GaBAsSb (R3m, #160) by WC -> theoretical direct band gap 0.640 eV
AlVS4 (I-4, #82) by PET-OMat-S (machine-learned potential) -> bulk modulus B 14 GPa
AlBiO4 (P3121, #152) by PBE -> crystal density 4.982 g/cm3, average nearest-neighbor distance 1.819 angstrom, lattice parameter a 5.300 angstrom, lattice parameter c 12.33 angstrom, average distance from the Bi site to its 4 nearest neighbors 2.017 angstrom
SnO2 (P42/nmc) by r2SCAN+SOC -> cell volume per atom 11.4 Å3/atom; vs experimental value: SnO2 (P42/mnm): volume 11.91 Å³/atom (diffraction)